Simulation summary

With r²SCAN, we obtain for cubic Cu2PdSn (#225) (remark: doubtful) a density of 9.918 g/cm³, a mean distance to the nearest neighbour of 2.675 Å, a lattice constant a of 6.179 Å and a mean distance from the Pd site to its 8 nearest neighbours of 2.675 Å.
With LDA, we obtain for trigonal HfVTiO6 (#156) (under 15 GPa) a magnetic moment of 0.1 μB/atom.
Calculations on TbNi10Si2 (P4/nmm) with PBE yield a lattice constant a of 8.166 Å and a lattice constant c of 4.667 Å. Measurements on TbNi10Si2 (P4/nmm) find a = 8.197, c = 4.667 Å (diffraction).
With PET-OMat-S (machine-learned potential), we obtain for orthorhombic RuNiSi2 (#31) a volume of 13 Å³/atom.
With PBEsol+D3, we obtain for tetragonal Zn2HgSeTe2 (#119) a volume of 28 Å³/atom.
With r²SCAN, we obtain for YRh2Si2 (I4/mmm) (at 4 GPa) a lowest optical phonon at the zone centre (negative if imaginary) of 144.1 cm⁻¹.
With LDA (VWN), we obtain for orthorhombic FeNiB (#69) (uniaxial ε_[001] = +3%, ε⊥ = 0) a density of states within about 0.2 eV of the Fermi level of 0.899 states/eV per atom, a spin polarisation near the Fermi level of -4.41 % and a largest spin moment on one atom of 1.438 μB.
With PBE, we obtain for trigonal Nb2WCN2 (#156) (-1.6% uniaxial deformation along [0001]) a volume of 11 Å³/atom.
With PET-OMAD-S (machine-learned potential), we obtain for antiperovskite Ca3PbO (#221) (under 1 GPa) a lowest optical phonon at the zone centre (negative if imaginary) of 108.1 cm⁻¹.
With MACE-MPA-0 (machine-learned potential), we obtain for rhombohedral Cu4SnAs10 (#160) a lowest optical phonon at the zone centre (negative if imaginary) of 42.41 cm⁻¹.
With revTPSS, we obtain for tetragonal HfWTe8 (#89) a density of states within about 0.2 eV of the Fermi level of 0.296 states/eV per atom.
With MACE-MPA-0 (machine-learned potential), we obtain for hcp Sc (P63/mmc) (at 3 GPa) a lowest optical phonon at the zone centre (negative if imaginary) of 149.1 cm⁻¹.
Calculations on Al3As2Sb (P3m1) with PBE+D3(BJ) (remark: doubtful) yield an electron effective mass of 0.11 m_e.
With rev-vdW-DF2, we obtain for monoclinic Sn3S2Se (#12) (uniaxial ε_[001] = +2%, ε⊥ = 0) a mean distance to the nearest neighbour of 2.646 Å, a shortest distance from Se to its first shell of neighbours of 2.739 Å and a longest distance from Se to its first shell of neighbours of 3.048 Å.
With PBE, we obtain for ScGaAlN3 (Imm2) a hole mass (harmonic mean over directions) of 0.490 m_e, a shear modulus (Hill average) of 121.4 GPa, a Young's modulus (Hill average) of 305.4 GPa, a Poisson's ratio (Hill average) of 0.258 and a longitudinal speed of sound in a polycrystal of 8.561 km/s.
Calculations on L10 FePd with r²SCAN yield a volume of 14 Å³/atom.
Calculations on cubic KMnF3 with PET-OMat-S (machine-learned potential) yield a volume of 15 Å³/atom. Experiment gives KMnF3 (Pm-3m) a volume of 14.70 Å³/atom (298 K, diffraction).
Calculations on Fe2RhPd3Ni2 (Pmmm) with PBEsol yield a density of states within about 0.2 eV of the Fermi level of 0.753 states/eV per atom, a spin polarisation near the Fermi level of -37.66 % and a largest spin moment on one atom of 3.085 μB.
Calculations on cubic Ni2PdSn (#225) with MACE-MPA-0 (machine-learned potential) yield a lowest optical phonon at the zone centre (negative if imaginary) of 130.7 cm⁻¹.
Calculations on HgPdSi2 (Cmcm) with PET-OMat-S (machine-learned potential) yield a formation energy of 0.0 eV/atom.
With PET-MAD-S 1.6 (machine-learned potential), we obtain for fluorite-type TiH2 (uniaxial ε_[111] = +2.4%, ε⊥ = 0) a lowest optical phonon at the zone centre (negative if imaginary) of 1072 cm⁻¹.
Calculations on tetragonal PtFe4 (#139) with PBE (remark: doubtful: it includes the strain energy of another functional's geometry) yield a formation energy of 0.0 eV/atom.
With optB88-vdW, we obtain for 1T-HfS2 (#164) (biaxially strained by +1.5% in the (0001) plane) an energy relative to the unstrained cell of 5.177 meV/atom and a mean in-plane stress, positive in tension of 2.421 GPa.
With PBEsol, we obtain for rhombohedral Ga7PAs5Sb (#160) a lattice constant a of 4.027 Å, a lattice constant c of 69.11 Å, a density of 5.210 g/cm³ and a mean distance to the nearest neighbour of 2.444 Å.